Calculated properties

According to DFT-PBE, scheelite-type lithium gadolinium tetrafluoride (remark: of the electrons alone, at long wavelengths) has an index of refraction of 1.55 and a birefringence of 0.0452.

At the optB86b-vdW level, NaOsO3 (space group No. 62) shows a formation energy of -1.41 eV/atom.

According to DFT-r2SCAN, β-ruthenium tetraphosphide (space group No. 2) has a unit-cell edge length a of 4.738 Å, a b of 7.177 Å and a lattice constant c of 7.554 Å. Experiment gives it a = 4.713 Å (diffraction, on the paper's own axes).

At the PBE+D3 level, geikielite (magnesium titanium trioxide) shows a formation energy of -3.02 eV/atom. As measured, MgTiO3 (R-3) has a formation enthalpy of -1572.8 kJ/mol (geikelite, 298.15 K).

At the PBE0 level, calcium metastannate (space group No. 62) shows a formation energy of -2.32 eV/atom.

According to B3LYP, MgBr2 (space group P-3m1) (remark: it relaxed far from the starting structure) has a cell volume per atom of 47.0 Å³ per atom.

According to PBE0, cubic boron monoarsenide has an ε(0) of 8.9.

According to DFT-HSE06, zinc diarsenide (space group No. 14) has a unit-cell edge length a of 9.316 Å, a b of 7.744 Å, a lattice constant c of 8.060 Å and a lattice parameter β of 102.50 degrees. Experimentally, it has a = 9.287, b = 7.691, c = 8.01 Å (X-ray diffraction, on the paper's own axes).